Calculations on Zn5Ag3Al4 (Cm) with r2SCAN meta-GGA (remark: doubtful: the cell and its end members may not have kept one structure) yield a formation energy referenced to the Cmcm phases of Ag$_2$Al and Zn$_2$Al of -9.011 meV atom⁻¹.

With MACE-MPA-0 (machine-learned potential), we obtain for Ba$_2$Zn$_3$CdO$_6$ (C2, monoclinic) a mean atomic volume of 14.7 Å³ per atom.

With rVV10, we obtain for 2H-tungsten ditelluride (P6$_3$/mmc, hexagonal) (+1.6% uniaxial strain along [0001], other dimensions held) (remark: without LO-TO splitting) a highest optical phonon frequency at Γ of 230 cm⁻¹.

With HSE06 hybrid DFT, we obtain for Ta4CuGa (I422) a density of electronic states g(E) within roughly 0.2 eV on either side of the Fermi level of 0.414 states/eV per atom, a G$_H$ of 109.4 GPa, a VRH Young's modulus of 279.5 GPa, a C$_{11}$ of 317.6 GPa, a C$_{12}$ of 170.9 GPa and a C$_{13}$ of 128.9 GPa.

With SevenNet-l3i5 (machine-learned potential), we obtain for CaLiYIn (F-43m, cubic) a polycrystalline P-wave velocity of 3.878 km s⁻¹, a S-wave velocity of the polycrystalline material of 1.949 km s⁻¹ and a Debye temperature derived from elastic moduli of 216.5 K.

With r2SCAN meta-GGA, we obtain for BaCdCuAs$_2$ (I-4m2, tetragonal) a density of electronic states g(E) within roughly 0.2 eV on either side of the Fermi level of 0.436 states/eV per atom, a directionally averaged bare plasma frequency of 3.466 eV, an intraband plasma frequency ω$_p$ (E ∥ ab) of 3.387 eV, an unscreened plasma frequency along c of 3.617 eV, a ρ × λ (directional average) of 21.46 10⁻¹⁶ Ω m² and a resistivity–mean free path product in the basal plane of 21.48 10⁻¹⁶ Ω m².

Calculations on Ge$_3$C (P-4m2, tetragonal) with OFR2 (remark: doubtful: it includes the strain energy of another functional's geometry) yield a mixing enthalpy (reference states: Ge and C, both in space group Fd-3m) of 484.8 meV atom⁻¹.

With N12, we obtain for TiAl3-type TaPd$_3$ a formation energy of -0.45 eV atom⁻¹. When TaPd3 (I4/mmm) is measured, the formation enthalpy is -144.4 kJ/mol, or -0.3742 eV/atom (direct synthesis calorimetry at 1473 K).

Calculations on AuAg$_2$Sn (P3m1, trigonal) with DFT (PBEsol) (remark: without LO-TO splitting) yield a highest optical phonon frequency at Γ of 162 cm⁻¹.

With r2SCAN meta-GGA, we obtain for Si$_{11}$C (P3m1, trigonal) an a-axis length of 3.718 angstrom, a cell parameter along the c axis of 18.56 angstrom, a density of 2.399 g/cc and an average nearest-neighbor distance of 2.239 angstrom.

Calculations on MgNb$_2$Ni$_3$ (P4/mmm, tetragonal) (-0.8% biaxial strain in the (001) plane) with HSE06 hybrid DFT yield a density of electronic states g(E) within roughly 0.2 eV on either side of the Fermi level of 0.430 states/eV per atom, a strain energy of 1.491 meV atom⁻¹ and a mean in-plane stress σ$_∥$ (positive = tensile) of -2.332 GPa.

With DFT (PBEsol), we obtain for SrCaCd (P4/nmm) a lowest optical phonon frequency at Γ (imaginary shown as negative) of 56.83 cm⁻¹.

With vdW-DF-C09, we obtain for trigonal barium disilicide (P-3m1, trigonal) a density of electronic states g(E) within roughly 0.4 eV on either side of the Fermi level of 0.325 states/eV per atom.

Calculations on Ir$_3$Cu (P4/mmm, tetragonal) with vdW-DF-C09 yield a mean atomic volume of 13.5 Å³ per atom.

Calculations on MgCd$_4$Se$_2$Te$_3$ (R3m, rhombohedral) with DFT-LDA yield a computed band-gap energy of 0.15 eV.

Calculations on Rb$_2$InH$_5$ (I4mm, tetragonal) with HISS yield a mean atomic volume of 20.4 Å³ per atom.